{"compound": "PbGe", "space_group": "P63mc", "system": "-0.75% biaxial strain in the (11-20) plane", "method": "LDA", "mean atomic volume [Å3/atom]": 28.9}
{"compound": "zirconium mononitride (ZrN)", "space_group": "P63/mmc", "method": "PET-OMat-S (machine-learned potential)", "mean atomic volume [Å3/atom]": 12.1, "observed": "ZrN (Fm-3m): volume 11.99 Å³/atom (diffraction)"}
{"compound": "HfTi2Nb2N5", "space_group": "R-3m", "system": "under uniaxial strain of +1.2% in the [11-20] direction", "method": "PET-MAD-S 1.6 (machine-learned potential)", "mean atomic volume [Å3/atom]": 10.5}
{"compound": "TiCoAl4", "space_group": "R-3m", "method": "PBE", "mean atomic volume [Å3/atom]": 17.2}
{"compound": "GeSiO4", "space_group": "C2", "system": "under 12 GPa", "method": "PET-OMAD-S (machine-learned potential)", "mean atomic volume [Å3/atom]": 11.8}
{"compound": "Ba3BPO7", "space_group": "P63mc", "method": "SevenNet-0 (machine-learned potential)", "mean atomic volume [Å3/atom]": 16.8}
{"compound": "Zn3PAs", "space_group": "Cmme", "method": "PBEsol", "mean atomic volume [Å3/atom]": 18.8}
{"compound": "CrNiF4", "space_group": "Cmmm", "method": "LDA+U", "remark": "not the ground state", "mean atomic volume [Å3/atom]": 11.1}
{"compound": "SrHf3O6", "space_group": "P4/mmm", "method": "PBEsol", "mean atomic volume [Å3/atom]": 13.5}
{"compound": "NbTiSi4", "space_group": "C2/m", "method": "PBE", "mean atomic volume [Å3/atom]": 14.8}
{"compound": "PtZn", "space_group": "P63/mmc", "method": "PBE", "mean atomic volume [Å3/atom]": 17.4, "observed": "PtZn (P4/mmm): volume 14.40 Å³/atom (diffraction)"}
{"compound": "BaSrFeH6", "space_group": "F-43m", "method": "PBE", "mean atomic volume [Å3/atom]": 12.7}
{"compound": "Ge2Ga2O5", "space_group": "P-3m1", "method": "LDA", "mean atomic volume [Å3/atom]": 11.3}
{"compound": "Si3GeO8", "space_group": "Pmmm", "method": "r²SCAN", "mean atomic volume [Å3/atom]": 8.2}
{"compound": "MoIrSi", "space_group": "F-43m", "method": "optB88-vdW", "mean atomic volume [Å3/atom]": 16.9}
{"compound": "YAlSe3", "space_group": "R-3c", "method": "PET-MAD-S 1.6 (machine-learned potential)", "mean atomic volume [Å3/atom]": 22.9}
{"compound": "PtNiAl2", "space_group": "Pmn21", "method": "PBE", "mean atomic volume [Å3/atom]": 14.1}
{"compound": "YTaCu2Si4", "space_group": "P4mm", "method": "PBE", "mean atomic volume [Å3/atom]": 16.0}
{"compound": "Na2LiAlF6", "space_group": "Fm-3m", "method": "PBE", "mean atomic volume [Å3/atom]": 11.1, "observed": "Na2LiAlF6 (P21/c): volume 10.65 Å³/atom (diffraction)"}
{"compound": "In2PAs", "space_group": "P3m1", "method": "PBE", "mean atomic volume [Å3/atom]": 28.2}
{"compound": "L12 Pt3In", "space_group": "Pm-3m", "method": "PBE", "mean atomic volume [Å3/atom]": 16.7, "observed": "volume 15.86 Å³/atom (diffraction)"}
{"compound": "LaPt2GeSn", "space_group": "Pmm2", "method": "PBEsol", "mean atomic volume [Å3/atom]": 20.7}
{"compound": "cubic perovskite potassium nickel trifluoride", "space_group": "Pm-3m", "system": "under uniaxial strain of -1.2% in the [110] direction", "method": "PBE", "mean atomic volume [Å3/atom]": 13.3}
{"compound": "MoSSe", "space_group": "P-6m2", "system": "under uniaxial strain of -1% in the [11-20] direction", "method": "MACE-MPA-0+D3(BJ) (machine-learned potential)", "mean atomic volume [Å3/atom]": 18.8}
{"compound": "lithium metasilicate (Li2SiO3)", "space_group": "Cmc21", "method": "r²SCAN", "mean atomic volume [Å3/atom]": 9.7, "observed": "volume 9.84 Å³/atom (diffraction)"}
{"compound": "Ag2AuSn", "space_group": "P3m1", "method": "PBEsol", "mean atomic volume [Å3/atom]": 18.9}
{"compound": "BaSrHf2O6", "space_group": "Fm-3m", "method": "WC", "mean atomic volume [Å3/atom]": 14.1}
{"compound": "8H-silicon carbide", "space_group": "P63mc", "system": "under uniaxial strain of -1.5% in the [0001] direction", "method": "LDA", "mean atomic volume [Å3/atom]": 10.0, "observed": "unstrained SiC (8-layer polytype, P63mc): volume 10.34 Å³/atom (diffraction)"}
{"compound": "CoRhAl2", "space_group": "P4/mmm", "method": "PBEsol", "mean atomic volume [Å3/atom]": 12.3}
{"compound": "CaSc2Si2O8", "space_group": "P-3c1", "system": "-0.8% biaxial strain parallel to (0001)", "method": "PBE", "mean atomic volume [Å3/atom]": 14.7}
{"compound": "PbGe2SnTe5", "space_group": "P3m1", "system": "at 1 GPa", "method": "vdW-DF", "mean atomic volume [Å3/atom]": 33.7}
{"compound": "calcium sulphate (CaSO4)", "space_group": "F-43m", "system": "under uniaxial strain of +1% in the [111] direction", "method": "PBEsol+D3(BJ)", "mean atomic volume [Å3/atom]": 25.1, "observed": "unstrained CaSO4 (Cmcm): volume 12.63 Å³/atom (diffraction)"}